1. Mo3WSe8 in P-6m2, #187: GGA-PBE (remark: doubtful: it includes the strain energy of another functional's geometry) formation energy -0.63 eV per atom
2. Ga2AlP2As in Imm2: GGA-PBEsol (remark: doubtful) electron effective mass 0.35 electron masses
3. FeCrCN in P3m1, #156, (0001)-plane biaxial strain: -0.8%: GGA-PBE magnetic moment 0.57 μB per atom
4. Pt6TiSi2 in P-6, -3% biaxial strain in the (0001) plane, other dimensions held: r²SCAN calculated band gap 0.00 eV
5. FeSi in F-43m, #216: GGA-PBEsol density 4.194 g/cm³, mean distance to the nearest neighbour 2.210 Å, lattice constant a 5.103 Å, shortest distance from Fe to another atom 2.210 Å; vs experiment: FeSi (P213): density = 6.162 g/cm³ (X-ray)
6. W6Ti in Fmmm, #69: EAM (force field) volume 16.1 Å³ per atom
7. TeF4 in P2_12_12_1, #19, strained +4.5% in shear between [001] and [010]: GLLB-SC (remark: doubtful) electron effective mass 1.46 electron masses
8. AuPt3 in Pm-3m, #221: WC lowest optical phonon at the zone centre (negative if imaginary) 124.5 cm⁻¹
9. Ti2CaSrO6 in P4/mmm, #123: GGA-PBEsol calculated band gap 1.83 eV
10. ReTaS3Se in P3m1, #156: PET-OMat-S (machine-learned potential) (remark: doubtful: it includes the strain energy of another functional's geometry) formation energy -0.61 eV per atom
11. Pb3Sn2SSe4 in Cm, #8: LDA formation energy -0.57 eV per atom
12. In4PAs3 in Cm, #8: GFN1-xTB (tight binding) volume 27.7 Å³ per atom
13. GaAl3Sb2As2 in Fmm2, #42, under biaxial strain of +1.6% in the (001) plane, other dimensions fixed: LAK electron effective mass 0.17 electron masses
14. MnCl2 in P-3m1, #164: rev-vdW-DF2 (remark: not the ground state) volume 22.3 Å³ per atom
15. InGaN2 in P3m1, -3% uniaxial strain along [1-100]: GFN1-xTB (tight binding) lowest optical phonon at the zone centre (negative if imaginary) 78.40 cm⁻¹
16. Sn2Fe3V3 in P-6m2, #187: GGA-PBE density of states within about 0.2 eV of the Fermi level 0.825 states/eV per atom, spin polarisation near the Fermi level 11.75 %, largest spin moment on one atom 2.024 μB
17. 3R-NbS2, strained +2.25% in shear between [0001] and [11-20]: LDA calculated band gap 0.00 eV; vs experiment: unstrained NbS2 (P63/mmc): band gap = 0 eV (a metal, no gap)
18. TaZr2TiSi4 in Pmm2, #25: GGA-PBE density of states within about 0.2 eV of the Fermi level 0.538 states/eV per atom
19. CrTi3N4 in Pm-3m, #221: GGA-PBE magnetic moment 0.29 μB per atom
20. Hf7Sr2O16 in R-3, #148: GGA-PBE lattice constant a 6.403 Å, lattice constant c 26.77 Å, density 8.807 g/cm³, mean distance to the nearest neighbour 2.118 Å, shortest distance from Hf to its first shell of neighbours 2.036 Å, longest distance from Hf to its first shell of neighbours 2.317 Å
21. CuNiHf2 in Amm2, #38, (001)-plane biaxial strain: +1%: GGA-PBEsol lattice constant a 4.107 Å, lattice constant b 3.258 Å, lattice constant c 9.717 Å, density 12.24 g/cm³, mean distance to the nearest neighbour 2.626 Å, shortest distance from Cu to its first shell of neighbours 2.558 Å
22. InSe, ultrathin sheet, isotropic in-plane strain of +0.75%: PET-OMat-S (machine-learned potential) energy relative to the unstrained cell 0.790 meV/atom, mean in-plane stress, positive in tension 0.459 N/m
23. NbAlSr2O6 in P4/mmm, #123: r²SCAN density 5.392 g/cm³, mean distance to the nearest neighbour 2.084 Å, lattice constant a 3.932 Å, lattice constant c 7.792 Å, mean distance from the Al site to its 6 nearest neighbours 1.958 Å
24. AlGa2InO6 in R3, #146, [1-100] axis strained uniaxially by +1.5%: GGA-PBEsol (remark: doubtful) hole mass (harmonic mean over directions) 2.078 m_e
25. Cu6PtIr in P-6m2, #187: GGA-PBE density 12.50 g/cm³, mean distance to the nearest neighbour 2.597 Å, lattice constant a 5.257 Å, lattice constant c 4.266 Å, mean distance from the Ir site to its 12 nearest neighbours 2.622 Å
26. InFe2 in Cmmm, #65: PET-OMat-S (machine-learned potential) (remark: not the ground state) volume 14.9 Å³ per atom
27. ScCrGe in Pnma: GGA-PBE lattice constant a 6.705 Å, lattice constant b 3.825 Å, lattice constant c 7.889 Å
28. Al3InZn2O8 in Cm, #8: HSE06@PBE calculated smallest direct gap 3.949 eV
29. PbCsClI2 in Pmmm, #47: GGA-PBEsol volume 42.2 Å³ per atom
30. fcc Cu: LDA volume 10.8 Å³ per atom; vs experiment: volume = 11.81 Å³/atom (diffraction)
31. B2 RuV in Pm-3m, #221, (001)-plane biaxial strain: -1%: SevenNet-l3i5 (machine-learned potential) (remark: without LO-TO splitting) highest zone-center phonon 58 cm⁻¹
32. AlGaAsSb in P3m1, #156: PET-OMAD-S (machine-learned potential) volume 25.9 Å³ per atom